Simulation summary

Calculations on rock-salt EuSe with PBE+D3 yield a ΔE<sub>f</sub> of -2.1 eV/atom. Experiment gives it a formation enthalpy of -392.5 kJ/mol.
Calculations on orthorhombic CuTe with BLYP yield a ΔE<sub>f</sub> of -0.1 eV/atom. As measured, it has a formation enthalpy of -23.5 kJ/mol (give or take 0.016, at 298 K, from the electromotive force of cells).
With BEEF-vdW, with its ensemble's spread, we obtain for MgAgAs-type HfNiSn a ΔE<sub>f</sub> of -0.6 eV/atom.
With LDA, we obtain for full-Heusler Ni<sub>2</sub>SnTi a ΔE<sub>f</sub> of -0.5 eV/atom. As measured, it has a formation enthalpy of -187 kJ/mol (298 K, direct reaction calorimetry).